Calculated properties

compound & space group & observed & theory & remark & highest phonon wavenumber at q = 0 (without LO–TO splitting) [cm⁻¹] \\
\hline
FeNbO$_{6}$Sr$_{2}$ & I4/m & - & r2SCAN+U & without LO-TO splitting & 819 \\
BaO$_{3}$Pd & P6$_{3}$mc & - & DFT-r2SCAN & without LO-TO splitting & 605 \\
F$_{11}$Mn$_{6}$O & Cm & - & r2SCAN+U & without LO-TO splitting & 588 \\
SrBi6V4O20 & P-1 & - & DFT-r2SCAN & without LO-TO splitting & 873 \\
C$_{2}$Ca$_{11}$N$_{10}$ & P4$_{2}$/mnm & highest zone-centre phonon 2008 cm⁻¹ (powder, IR absorption) & DFT-r2SCAN & without LO-TO splitting & 2090 \\
AgGe$_{2}$HfO$_{7}$ & C2 & - & DFT-r2SCAN & has imaginary modes; without LO-TO splitting & 918 \\
AlH$_{2}$P$_{3}$O$_{10}$·2H$_{2}$O & P2/c & - & r2SCAN+rVV10 & without LO-TO splitting & 3722 \\
scheelite DyO$_{4}$V & - & highest zone-centre phonon 825 cm⁻¹ (Raman) & DFT-r2SCAN & without LO-TO splitting & 850 \\
glaserite-type K$_{3}$LuO$_{8}$V$_{2}$ & - & - & DFT-r2SCAN & without LO-TO splitting & 967 \\
CsPdTe & C2/m & - & r2SCAN+rVV10 & without LO-TO splitting & 233 \\
CrPSe3S & C2/m & - & r2SCAN+rVV10 & without LO-TO splitting & 464 \\
Cu2CdGeS4 & I-42m & Cu2CdGeS4 (Pmn21): highest zone-centre phonon 388 cm⁻¹ (powder, 295 K, micro-Raman) & DFT-r2SCAN & without LO-TO splitting & 375 \\
B$_{2}$Ba$_{2}$CaO$_{14}$Si$_{4}$ & I-42m & - & DFT-r2SCAN & without LO-TO splitting & 1130 \\
FeMoNbO$_{6}$ & P4$_{2}$nm & - & r2SCAN+U & without LO-TO splitting & 842 \\
elpasolite Rb2KBiF6 & - & - & DFT-r2SCAN & has imaginary modes; without LO-TO splitting & 483 \\
F$_{6}$PdSrZn & P312 & - & DFT-r2SCAN & without LO-TO splitting & 436 \\
MnN$_{2}$Si & Pna2$_{1}$ & - & DFT-r2SCAN & without LO-TO splitting & 944 \\
Se$_{2}$Si & I4/mcm & Se2Si (bulk chain structure of edge-sharing tetrahedra, Ibam): highest zone-centre phonon 515 cm⁻¹ (Raman) & r2SCAN+rVV10 & without LO-TO splitting & 503 \\
LiAsF$_{6}$·3H$_{2}$O & P6$_{3}$mc & - & r2SCAN+rVV10 & without LO-TO splitting & 3804 \\
SrCaCu2F8 & I-4 & - & DFT-r2SCAN & without LO-TO splitting & 506 \\
ZnCoSnF6 & P312 & - & r2SCAN+U & has imaginary modes; without LO-TO splitting & 438 \\
AuF$_{3}$ & P6$_{1}$22 & - & r2SCAN+rVV10 & has imaginary modes; without LO-TO splitting & 637 \\
Ag$_{2}$MnS$_{4}$Sn & Pmn2$_{1}$ & - & DFT-r2SCAN & without LO-TO splitting & 343 \\
NiBr2 & R-3m & - & r2SCAN+U+rVV10 & without LO-TO splitting & 226 \\